Task: estimate the HSE06 hybrid DFT result for In2TiO3 [Pnma].
Answer: calculated band gap 1.70 eV

Q: What does HSE03 give for the Sr2PdAl (11-20) surface [R3m] (slab thickness = 4.4 Å)?
A: The calculated band gap is 0.00 eV.

Task: estimate the r2SCAN meta-GGA result for the Ru3Co (0001) surface [P63/mmc] (slab thickness = 4.2 Å).
Answer: calculated band gap 0.00 eV

Q: What does HSE06 hybrid DFT give for the Ti3Ta2C4 (001) surface [C2/m] (slab thickness = 13.0 Å)?
A: The calculated band gap is 0.00 eV.

Q: What does optB88-vdW give for IrRh2In4 [R-3m]?
A: The calculated band gap is 0.00 eV.

Q: What does vdW-DF-C09 give for a (010) surface slab of Ge3O4 (slab thickness of about 12 Å)?
A: The calculated band gap is 1.80 eV.

Q: What does HSE06 hybrid DFT give for AgCuAl2S4 [I-42m]?
A: The calculated band gap is 2.58 eV.

Q: What does HSEsol give for the CuTeSe (110) surface [P213] (slab thickness = 8.9 Å)?
A: The calculated band gap is 0.00 eV.
Measurements on bulk CuTeSe (phase not stated) find a band gap of 0 eV (a metal, no gap).

Q: What does r2SCAN meta-GGA give for Ni2ZnPb4 [C2/m]?
A: The calculated band gap is 0.00 eV.

Q: What does HSE12s give for Ba2MgAs2 [Cmc21]?
A: The calculated band gap is 1.44 eV.

Task: estimate the HISS result for the Ga2PSb (110) surface [I-42d] (slab thickness = 16.3 Å).
Answer: calculated band gap 1.64 eV

Task: estimate the HSE06 hybrid DFT result for the AuCrTe2 (11-20) surface [R-3m] (slab thickness = 9.9 Å).
Answer: calculated band gap 0.00 eV

Task: estimate the HSE06 hybrid DFT result for the (11-20) surface of TlMnAsI6 [P312] (7.3 Å film).
Answer: calculated band gap 2.90 eV

Q: What does r2SCAN meta-GGA give for the HfZr3Nb (010) surface [P-1] (slab thickness = 7.0 Å)?
A: The calculated band gap is 0.00 eV.

Q: What does DFT (PBEsol) give for Cr2CoB2 [P4/mbm]?
A: The calculated band gap is 0.00 eV.

Task: estimate the HSE06 hybrid DFT result for the Ti2PBi (11-20) surface [P63/mmc] (slab thickness = 5.4 Å).
Answer: calculated band gap 0.00 eV

Q: What does HSE06 hybrid DFT give for the HfNbIn (110) surface [I4mm] (slab thickness = 7.5 Å)?
A: The calculated band gap is 0.00 eV.

Q: What does rSCAN give for an atomically thin sheet of SnPtS2Se2 [C2/m] (2L)?
A: The calculated band gap is 0.92 eV.

Q: What does PBEsol+D3(BJ) give for the SrIn2I4 (100) surface [C2/m] (slab thickness = 18.2 Å)?
A: The calculated band gap is 2.45 eV.

Q: What does HSE06 hybrid DFT give for Ba4CaTe5 [R-3m]?
A: The calculated band gap is 2.23 eV.

Q: What does r2SCAN meta-GGA give for the (100) surface of Pb4SnTe5 [I4/mmm] (4.5 Å film)?
A: The calculated band gap is 1.17 eV.
Experiment gives Pb0.8Sn0.2Te (alloy, Fm-3m) a band gap of 0.21 eV (300 K, p-type, near-surface region, from extrapolation of capacitance curve, electrolyte capacitance-voltage).

Q: What does PBE0 give for HfTiS4 [P-1]?
A: The calculated band gap is 1.74 eV.

Task: estimate the DFT (PBEsol) result for the TaNbIn (100) surface [I4mm] (slab thickness = 8.7 Å).
Answer: calculated band gap 0.00 eV

Q: What does HSE06 hybrid DFT give for Ir3S8 [R-3]?
A: The calculated band gap is 0.00 eV.

Task: estimate the HSE06 hybrid DFT result for Ag2GeS3 [Cm].
Answer: calculated band gap 0.84 eV
In the lab, Ag2GeS3 (Cmc21) shows a band gap of 2.04 eV (powder, UV-vis diffuse reflectance).

Task: estimate the mTASK result for an atomically thin sheet of Si2Se [Cmcm] (1 layer thick).
Answer: calculated band gap 0.93 eV

Q: What does HSE06 hybrid DFT give for a (100) surface slab of PdNiP (ca. 14 Å thick, in the ordered crystal's own setting, outermost Ni sites occupied by Mn)?
A: The calculated band gap is 0.00 eV.

Task: estimate the SCAN result for OsAlO4 [P21/c] (remark: doubtful: so small a gap may close between the k-points).
Answer: calculated band gap 0.02 eV

Task: estimate the B3LYP result for ScHI2 [Cmcm].
Answer: calculated band gap 3.36 eV

Task: estimate the HSEsol result for the (101) surface of Ti2Ni [I4/mcm] (13.2 Å film).
Answer: calculated band gap 0.00 eV

Task: estimate the vdW-DF2 result for the MgHf5N6 (010) surface [C2/m] (slab thickness = 9.5 Å).
Answer: calculated band gap 0.00 eV

Q: What does HISS give for MgHg2Te3 [Cmc21]?
A: The calculated band gap is 1.39 eV.